First-principles data

PtAu (space group R$\bar{3}$m) by DFT-HSE06 → near-Fermi-level density of states (DOS, window half-width ≈ 0.2 eV) 0.334 states/eV per atom, Fermi velocity averaged over the Fermi surface 10.77 10⁵ m/s
paramontroseite VO2 (space group Pnma), +5.4% shear strain between [001] and [100] by DFT-HSE06 (remark: doubtful) → computed energy gap 1.20 eV [experimental value: unstrained VO2 (monoclinic, P21/c): optical gap = 0.62 eV (semiconducting phase, just below the 340 K transition, optical measurements)]
Ti$_2$N$_2$O (space group I4/mmm) by DFT-PBEsol (remark: doubtful) → average electronic part of the relative permittivity 9.809, polarization-averaged long-wavelength refractive index 3.132
delafossite CuGaO2 (space group R-3m), +1% biaxial strain in the (10-10) plane by DFT-HSE06 → computed energy gap 2.31 eV [experimental value: unstrained CuGaO2 (R-3m): band gap = 2.55 eV (powder, optical absorption)]
InAl3N2As2 (space group Cm) by DFT (LDA) (remark: doubtful: it includes the strain energy of another functional's geometry) → formation enthalpy -0.51 eV per atom
In$_2$Ga$_2$N$_3$Sb (space group Pm) by r2SCAN+SOC → computed energy gap 0.00 eV
FeSi2 (space group P42/mnm) by DFT-r2SCAN (remark: without LO-TO splitting) → top zone-centre optical mode 516 1/cm
Rb2Li2GeO4 (space group C2/m) by DFT-PBEsol → formation enthalpy -1.66 eV per atom
Cu$_2$MgSnSSe$_3$ (space group Cm), lattice parameters set to Cu$_2$CdSnSSe$_3$ values by AM05 (remark: doubtful: the gap is so narrow that the bands may be crossed or inverted) → computed direct gap E$_g$,dir 0.017 eV
WAlSe$_4$ (space group Cmmm) by DFT-r2SCAN → near-Fermi-level density of states (DOS, window half-width ≈ 0.2 eV) 0.652 states/eV per atom
Pb$_2$Sn$_2$CdTe$_5$ (space group P3m1) by SevenNet-l3i5 (machine-learned potential) (remark: without LO-TO splitting) → top zone-centre optical mode 152 1/cm
Nb$_3$Sc$_2$Zn (space group P4/mmm), lattice parameters set to Zr$_3$Sc$_2$Zn values by PET-OMat-S (machine-learned potential) → lowest zone-centre optic mode frequency (negative when imaginary) 72.68 1/cm